Calculated properties

When a neutral Au vacancy defect in A15 Zr3Au (Pm-3n) (32-atom cell) is calculated with DFT (PBE), the mean outward NN displacement Δr around the defect is 0.035 Å and the max. displacement of host atoms is 0.035 Å.
We ran MACE-MPA-0 (machine-learned potential) on an I dopant on a Se site in ordered Mg0.5Zn0.5S0.5Se0.5 (Pmm2) (1 in 8) and found that its energy of substitution is 0.78 eV.
We ran DFT (PBE) on KFeS2 (C2/c) and found that its unit cell dimension a is 7.104 Å, its unit cell dimension b is 11.50 Å and its c is 5.277 Å. Experimentally, KFeS2 (C2/c) has a = 7.084, b = 11.303, c = 5.394 Å (diffraction, on the paper's own axes).
When a Bi dopant on a Ge site (site 2 of 2) in ordered Hf0.5Zr0.5GeO4 (I-4) (1 in 4) is calculated with PET-OMat-S (machine-learned potential), the energy of substitution is 3.46 eV.
When ordered Hf0.25Zr0.5Ti0.25O2 (Pmm2) is calculated with r2SCAN+D3(BJ)-ATM (remark: doubtful: it includes the strain energy of another functional's geometry), the energy of mixing ΔE_mix (reference states: HfZr3O8 and HfTi3O8, both in space group P-4m2) is 27.16 meV atom⁻¹.
We ran DFT-LDA on an isolated sheet of YCI (C2/m) (1 layer) and found that its electron work function is 4.67 eV.
We ran SevenNet-0 (machine-learned potential) on a neutral F interstitial in InAlO3 (R3c) (40-atom cell, from the pure elements) and found that its defect formation enthalpy ΔHf is 0.82 eV.
When VSiC2 (R3m) is calculated with PET-OMat-S (machine-learned potential), the V/N is 11.1 Å³ per atom.
When TiSi (Cmmm) is calculated with DFT (PBEsol), the DOS within ~0.2 eV of EF is 0.539 states/eV per atom and the average Fermi velocity is 4.411 10⁵ m/s.
We ran PW91 on the (100) surface of Pb5S4Se (C2/m) (18.5 Å film) and found that its valence band maximum below the vacuum level is 4.57 eV.
When a (010)-oriented surface of ordered Al0.5Ga0.5As (Cm) (9.9 Å film) is calculated with MACE-MPA-0 (machine-learned potential), the surface energy per unit area is 0.56 J/m^2.
We ran DFT-LDA on a (110)-oriented surface of L10 PdAu (6.0 Å film) and found that its surface energy per unit area is 2.03 J/m^2.